DFT results

[HISS] Ca2Pd2Au3 [C2/m]: calculated band gap = 0.00 eV
[r²SCAN] Nb3W3Mo2 [R-3m], neutral Mo-on-W antisite (next to 6 Nb and 2 W), 32-atom cell, from the pure elements: formation energy = -0.16 eV
[HISS] AlCu2GaTe4 [I-42m], substitutional Mn on the Cu site, 1 of 8 replaced (remark: doubtful: the moment doesn't fit the electron count, so bands are partly filled on this k-mesh): calculated widest gap near the Fermi level = 1.269 eV, calculated gap between filled and empty levels = 0.000 eV, net spin moment of the cell = 4.75 μB, largest spin moment on one atom = 4.636 μB; vs experiment: AlCu2GaTe4 (alloy, I-42d): band gap 1.45 eV (nanostructure)
[PBEsol] (001)-oriented Al12Cr surface [Im-3], 3.7 Å thick film: work function = 4.12 eV
[r²SCAN] KAg3CdC6N6 [P312], neutral C vacancy, 34-atom cell, from the pure elements (remark: doubtful: it relaxed to a cell whose proportions differ from the given one's by over 8%): formation energy = 3.35 eV
[PBEsol] Al5AsN2Sb2 [Imm2]: formation energy = -0.46 eV per atom
[HSEsol] BaMn2Ge2 [I4/mmm], (100) surface, 6.0 Å film: density of states within about 0.2 eV of the Fermi level = 0.304 states/eV per atom, spin polarisation near the Fermi level = 4.96 %, largest spin moment on one atom = 3.573 μB
[LAK] Pt2SSe [P4/mmm]: density of states within about 0.4 eV of the Fermi level = 0.480 states/eV per atom, energy of mixing from PtS and PtSe in the Fm-3m structure = 27.24 meV/atom